Q: What does DFT (LDA) give for monoclinic SnGeBi₄S₈ (C2/m)?
A: The K0 is 49 GPa.

Q: What does DFT (PBEsol) give for tetragonal ordered Ge₂.₅Si₀.₅N₄ (I-4) (-0.5% (001) biaxial strain)?
A: The strain energy is 0.516 meV/atom and the mean in-plane stress (negative in compression) is -1.199 GPa.

Q: What does EAM (force field) give for rhombohedral PtPd₄ (R-3m) (+1% [0001] uniaxial strain)?
A: The volume per atom is 14.7 Å3/atom.

Experimentally, Fe (Im-3m) has a volume of 11.73 Å³/atom (diffraction).
Q: What does optB88-vdW give for bcc Fe?
A: The volume per atom is 11.2 Å3/atom.

Q: What does DFT (r2SCAN) give for NbTiWSi6 (P2)?
A: The calculated density is 6.533 g/cm³, the ⟨dNN⟩ is 2.532 Å, the lattice constant a is 4.708 Å, the unit-cell parameter b is 6.501 Å, the c-axis length is 4.718 Å and the β angle of the conventional unit cell is 119.8 degrees.

Task: estimate the LAK result for hexagonal Ti₃CrMo₂N₆ (P-6).
Answer: magnetic moment per atom 0.08 μB/atom

Task: estimate the PBE+D3(BJ) result for wurtzite ZnSe (P6₃mc) (+0.75% (0001) biaxial strain).
Answer: strain energy 0.980 meV/atom and mean in-plane stress (negative in compression) 0.939 GPa

Task: estimate the MACE-MPA-0 (machine-learned potential) result for orthorhombic Co₃Cu₂ (Immm) (-1.6% [100] uniaxial strain).
Answer: strain energy 1.979 meV/atom and uniaxial stress (tension positive) -3.589 GPa

Q: What does DFT (r2SCAN) give for tetragonal SrPbHf₂O₆ (P4/mmm)?
A: The theoretical energy gap is 3.70 eV.

Experimentally, unstrained NbC (Fm-3m) has a zone-centre TO phonon of 17 THz (zone-centre optical mode, TO and LO not distinguished).
Q: What does PET-MAD-S 1.6 (machine-learned potential) give for cubic NbC (Fm-3m) (cell parameters taken from ZrC) (remark: without LO-TO splitting)?
A: The highest Γ-point phonon frequency is 345 cm-1.

Q: What does PBE+D3(BJ) give for trigonal ordered NbS₀.₇₅Se₁.₂₅ (P3m1) (+3% (0001) biaxial strain)?
A: The strain perpendicular to the (0001) plane is -1.335 %.

Q: What does DFT (PBEsol) give for monoclinic CoZnO₂ (Cm) (-2.25% (001) biaxial strain)?
A: The volume per atom is 11.2 Å3/atom.

Q: What does PET-OMat-S (machine-learned potential) give for tetragonal Ru₇Pt (P4/mmm)?
A: The formation energy is 0.47 eV/atom.

Q: What does GFN1-xTB (tight binding) give for hexagonal ordered W₀.₇₅Mo₀.₂₅Se₂ (P-6m2) (under biaxial strain of +1% in the (0001) plane, other dimensions fixed)?
A: The direction-averaged hole mass mh (harmonic mean) is 0.757 mₑ, the strain energy is 2.300 meV/atom and the mean in-plane stress (negative in compression) is 1.867 GPa.

Task: estimate the HSE06@PBE result for a sheet of WMoS2Te2 (+3% biaxial strain in its plane).
Answer: conduction band minimum below the vacuum level 3.94 eV

Task: estimate the rVV10 result for rhombohedral GeSb₂S₄ (R-3m).
Answer: lowest optical-branch frequency at the BZ center (negative for an imaginary mode) 12.03 cm-1

Task: estimate the PET-OMat-S (machine-learned potential) result for orthorhombic PbCdSeTe (Pmm2) (remark: without LO-TO splitting).
Answer: highest Γ-point phonon frequency 142 cm-1

Task: estimate the DFT (PBEsol) result for AgCu3O2 (R-3m).
Answer: theoretical minimum direct band gap 0.775 eV

Task: estimate the DFT (PBE) result for CdI2-type PdTe₂ (+1.2% (0001) biaxial strain).
Answer: density of states N(E) averaged over approximately EF ± 0.2 eV 0.478 states/eV per atom, ⟨vF⟩ 6.091 10⁵ m/s, strain energy 2.654 meV/atom and mean in-plane stress (negative in compression) 1.339 GPa

Task: estimate the SevenNet-0 (machine-learned potential) result for antiperovskite Co₃ZnC.
Answer: polycrystalline longitudinal sound velocity 6.190 km/s, shear sound speed (polycrystalline) 3.106 km/s and θD from the mean sound velocity 474.3 K

Task: estimate the DFT (PBEsol) result for AlB2-type TiB2 (P6/mmm) (-3% biaxial strain in the (11-20) plane, other dimensions held).
Answer: ⟨dNN⟩ 1.894 Å, minimum first-shell coordination distance d_min of Ti 2.288 Å and maximum first-shell Ti–neighbour separation r_max 2.321 Å

Task: estimate the DFT (PBEsol) result for rhombohedral LaBiAl₂O₆ (R32) (remark: without LO-TO splitting).
Answer: highest Γ-point phonon frequency 734 cm-1

Task: estimate the HSE06@PBE result for trigonal Cd₂HgZnTe₄ (P3m1) (ordering with P3m1 symmetry, 30% of pairs unlike).
Answer: theoretical energy gap 0.90 eV

Task: estimate the PET-MAD-S 1.6+D3(BJ) (machine-learned potential) result for tetragonal ordered Sc₀.₅In₀.₅N (I4₁/amd).
Answer: volume per atom 11.8 Å3/atom

Q: What does PET-MAD-S 1.6 (machine-learned potential) give for monoclinic InGa₂P₂As (Cm)?
A: The volume per atom is 22.8 Å3/atom.

Q: What does MACE-MPA-0 (machine-learned potential) give for orthorhombic GaBPSb (Pmm2)?
A: The formation energy is 0.01 eV/atom.

Task: estimate the r2SCAN+rVV10 result for trigonal Ga₂Al₄N₃Sb₃ (P3m1) (pressurized to 1.5 GPa).
Answer: relative volume change -2.095 %

Task: estimate the rVV10 result for rhombohedral LuSnPBr (R3m) (-0.75% [0001] uniaxial strain).
Answer: volume per atom 27.9 Å3/atom

Q: What does PET-OMAD-S (machine-learned potential) give for cubic Ga₄PN₃ (P-43m) (+2% (111) biaxial strain)?
A: The strain energy is 9.953 meV/atom and the mean in-plane stress (negative in compression) is 5.805 GPa.

Task: estimate the DFT (PBEsol) result for tetragonal Li₂MnF₆ (P-42₁m) (remark: doubtful).
Answer: density of states N(E) averaged over approximately EF ± 0.4 eV 0.311 states/eV per atom and spin polarization around the Fermi energy 78.22 %

Q: What does DFT (PBE) give for an ultrathin sheet of In₄Te₂SeS (remark: doubtful)?
A: The IP is 5.35 eV.

Task: estimate the PET-OMat-S (machine-learned potential) result for hexagonal Mg₅Co₉P₇ (P-6).
Answer: formation energy -0.58 eV/atom